Task: estimate the CHGNet 0.3.0 (machine-learned potential) result for Cu2InGaSe4 (space group I-4) (+3% biaxial strain in the (001) plane).
Answer: V/N 24 A^3/atom

Q: What does PET-MAD-S 1.6 (machine-learned potential) give for Y2Al5N7 (space group R-3m) (remark: without LO-TO splitting)?
A: The highest optical phonon frequency at Γ is 768 cm⁻¹.

Task: estimate the PBE0+D4 result for alpha-quartz silica (space group P3_221, No. 154) (at 1.5 GPa).
Answer: calculated min. direct gap 8.821 eV
When SiO2 (P42/mnm) at ambient pressure is measured, the optical gap is 8.75 eV (single crystal, 290 K, optical absorption threshold).

Q: What does DFT (PBE) give for O8 Ti1 V2 W1 (space group Pm, No. 6) (fixed Nb2WTiO8 cell)?
A: The net magnetic moment μ is 0.3 μB per atom.

Task: estimate the DFT (PBEsol) result for Ga3PSb2 (space group I-4m2) (on the lattice of Ga3AsSb2).
Answer: B0 49 GPa

Task: estimate the r2SCAN+rVV10 result for Al1 Sb1 Se1 Te2 (space group R3m, No. 160) (remark: doubtful).
Answer: electronic density of states near the Fermi level (within about 0.2 eV) 0.018 states/eV per atom

Task: estimate the SevenNet-0 (machine-learned potential) result for Al1 Ga1 In1 N3 (space group I4mm, No. 107).
Answer: heat of formation -0.3 eV atom⁻¹

Task: estimate the DFT (PBE) result for Ti2Re2S7Se (space group P3m1) (remark: doubtful).
Answer: electronic density of states near the Fermi level (within about 0.4 eV) 0.566 states/eV per atom

Q: What does DFT (PBEsol) give for As1 Bi1 O6 Pb2 (space group P4/mmm, No. 123)?
A: The heat of formation is -1.0 eV atom⁻¹.

Task: estimate the PET-OMat-S (machine-learned potential) result for B2 CoAl (space group Pm-3m) (-2% biaxial strain in the (001) plane).
Answer: E_strained − E_unstrained 7.091 meV per atom and average of the two in-plane principal stresses (tension taken as positive) -4.868 GPa

Q: What does DFT (PBE) give for TiAl3-type TaGa3?
A: The electronic density of states near the Fermi level (within about 0.2 eV) is 0.196 states/eV per atom.

Task: estimate the DFT (r2SCAN) result for Se1 Te1 W1 (space group R3m, No. 160).
Answer: calculated electronic band gap 0.8 eV

Task: estimate the vdW-DF result for strontium zirconate (space group Imma, No. 74).
Answer: calculated min. direct gap 3.591 eV

Task: estimate the DFT (PBE) result for Ta2O5 (space group Cmmm) (-3% biaxial strain in the (001) plane).
Answer: E_strained − E_unstrained 50.28 meV per atom and average of the two in-plane principal stresses (tension taken as positive) -20.09 GPa

Q: What does MACE-MPA-0 (machine-learned potential) give for YScO3 (space group Pnma) (+4.5% biaxial strain in the (001) plane, other dimensions held)?
A: The E_strained − E_unstrained is 52.86 meV per atom and the average of the two in-plane principal stresses (tension taken as positive) is 13.49 GPa.

Q: What does DFT (PBE) give for C1 Ge2 Si3 (space group Imm2, No. 44) ([010] axis strained uniaxially by +1%)?
A: The maximum first-shell bond length around germanium is 2.425 Å and the strain averaged over the two transverse directions is -0.212 %.